Task: estimate the hybrid DFT (HSE06) result for GdGa3O6 [C2/m].
Answer: max. atomic spin moment ms 6.840 Bohr magnetons

Q: What does DFT (r2SCAN) give for a neutral nitrogen vacancy (2-fold site) in BaN3Cl [P21/m] (30-atom simulation cell) (remark: doubtful: the result may have an error that comes from the set-up or the analysis)?
A: The max. atomic spin moment ms is 0.175 Bohr magnetons.

Q: What does vdW-DF-cx give for Fe substituting for Sn in A15 Nb3Sn [Pm-3n] (1 in 8) (remark: doubtful)?
A: The max. atomic spin moment ms is 0.036 Bohr magnetons.

Task: estimate the DFT (PBEsol) result for Cd18SnSe17 [R3m] (remark: doubtful: the moment doesn't fit the electron count, so bands are partly filled on this k-mesh).
Answer: max. atomic spin moment ms 0.503 Bohr magnetons

Task: estimate the vdW-DF result for dinickel orthosilicate spinel.
Answer: max. atomic spin moment ms 1.570 Bohr magnetons
In experiments on Ni2SiO4 (Pnma), the ordered moment is 2.08 μB (for Ni, 2 K, neutron powder diffraction).

Task: estimate the PBEsol+U result for CaInVF6 [P312].
Answer: max. atomic spin moment ms 1.881 Bohr magnetons

Task: estimate the hybrid DFT (HSE06) result for Ba2TiMnSe6 (10-10) [P-3m1] (12.0 Å thick film) (remark: not the ground state).
Answer: max. atomic spin moment ms 3.504 Bohr magnetons

Task: estimate the HISS result for EuAuAs (11-20) [P63/mmc] (8.8 Å thick film).
Answer: max. atomic spin moment ms 6.962 Bohr magnetons

Q: What does hybrid DFT (HSE06) give for K2MnI2Cl4 [I4/mmm]?
A: The max. atomic spin moment ms is 3.448 Bohr magnetons.

Q: What does hybrid DFT (HSE06) give for YFeF6 (0 0 1) [Fm-3m] (4.1 Å thick film)?
A: The max. atomic spin moment ms is 4.146 Bohr magnetons.

Task: estimate the DFT (PBEsol) result for MoBiO4 [Pnc2] (remark: doubtful: differences from other cells or methods may come from unequal k-meshes, smearings or other settings).
Answer: max. atomic spin moment ms 0.503 Bohr magnetons

Task: estimate the mBJ result for Na2NiPbO4 [P2/m].
Answer: max. atomic spin moment ms 1.805 Bohr magnetons

Task: estimate the DFT (r2SCAN) result for CuTl2PbN6O12 [Fmmm] (remark: doubtful: this method may have relaxed the cell to another structure than the given one).
Answer: max. atomic spin moment ms 0.541 Bohr magnetons

Q: What does DFT (LDA) give for a niobium atom occupying a silicon lattice site (site 2 of 4) in silicon(IV) oxide [P1] (with 5% niobium) (remark: doubtful: differences from other cells or methods may come from unequal k-meshes, smearings or other settings)?
A: The max. atomic spin moment ms is 0.730 Bohr magnetons.

Q: What does DFT (r2SCAN) give for KMo2O2Cl7 [C2/c]?
A: The max. atomic spin moment ms is 0.462 Bohr magnetons.

Q: What does HSE12 give for NiGaSnSiO6 [R3]?
A: The max. atomic spin moment ms is 1.747 Bohr magnetons.